Calculated properties

With PET-OMAD-S (machine-learned potential), we obtain for Ge7C (C2/m) a volume of 19.7 Å³/atom.

With GGA-PBEsol, we obtain for GaAl4As5 (Imm2) a density of 4.006 g/cm³, a mean distance to the nearest neighbour of 2.458 Å, a lattice constant a of 4.020 Å, a lattice constant b of 20.08 Å, a lattice constant c of 5.673 Å and a mean distance from the As site to its 4 nearest neighbours of 2.459 Å.

With r²SCAN, we obtain for cubic Co3Fe (Pm-3m) a net moment of 2.03 μB/atom.

When unstrained Nb2O5 (C2/c) is measured, the volume is 11.91 Å³/atom (diffraction). With GGA-PBEsol, we obtain for orthorhombic niobia (Nb2O5) (Pbam) (+1% uniaxial deformation along [010]) a volume of 17.4 Å³/atom.

Calculations on tetragonal AlIn2Sb3 (I-4m2) with GGA-PBE yield a shear modulus (Hill average) of 22.29 GPa, a Young's modulus (Hill average) of 56.57 GPa, an elastic constant C11 of 74.52 GPa, an elastic constant C12 of 18.06 GPa, an elastic constant C13 of 30.27 GPa and an elastic constant C33 of 60.65 GPa.

Calculations on a two-dimensional crystal of ordered GeS0.5Se0.5 (in-plane strain: +2.4%, biaxial) with LDA yield an energy relative to the unstrained cell of 9.344 meV/atom and a mean in-plane stress, positive in tension of 1.497 N/m.

With SevenNet-0 (machine-learned potential), we obtain for monoclinic Hf2MoV2W (C2/m) a lowest optical phonon at the zone centre (negative if imaginary) of 45.91 cm⁻¹.

Calculations on rhombohedral C2GeSi2 (R3m) ((0001) plane strained biaxially by -0.8%) with GGA-PBEsol yield a strain normal to the (0001) plane of 0.262 %.

With GGA-PBEsol, we obtain for trigonal CGe2Si2Ta (P3m1) (pressurized to 12 GPa) (remark: doubtful: the cells may differ in a second way, such as a distortion that only some of them made, so their differences needn't come from the stated change) a lattice constant a of 2.924 Å, a lattice constant c of 11.46 Å, a density of 7.715 g/cm³, a mean distance to the nearest neighbour of 2.167 Å, a shortest distance from Ge to its first shell of neighbours of 2.358 Å and a longest distance from Ge to its first shell of neighbours of 2.657 Å.

With GGA-PBEsol, we obtain for YTlTe2 (I4/mcm) (on the lattice of ScTlTe2) a mean distance to the nearest neighbour of 3.093 Å and a mean distance from the Y site to its 4 nearest neighbours of 2.950 Å.

With r²SCAN, we obtain for orthorhombic AlMo2W (Ama2) (-2.4% uniaxial deformation along [001]) a longest distance from Al to its first shell of neighbours of 2.793 Å and a mean transverse strain of 0.717 %.

Calculations on orthorhombic CuPt3 (Pmmm) (pressurized to 2.5 GPa) with GGA-PBE yield a density of states within about 0.2 eV of the Fermi level of 1.374 states/eV per atom.

With GGA-PBE, we obtain for rhombohedral Co3FeTe8 (R-3) a net moment of 0.18 μB/atom.

With GGA-PBE, we obtain for orthorhombic Ni4O5Zn (Immm) ((001) plane strained biaxially by +2%) a density of states within about 0.2 eV of the Fermi level of 0.287 states/eV per atom, a spin polarisation near the Fermi level of 8.00 %, a largest spin moment on one atom of 1.566 μB, an energy relative to the unstrained cell of 5.562 meV/atom and a mean in-plane stress, positive in tension of 4.935 GPa.

With GFN1-xTB (tight binding), we obtain for rhombohedral ordered Sn0.1Ge0.1Si0.8 (R3m) ((0001) plane strained biaxially by +1.5%) a volume of 23.5 Å³/atom.

Calculations on SnGeSiSe6 (P2) with GGA-PBEsol yield a volume of 35.3 Å³/atom.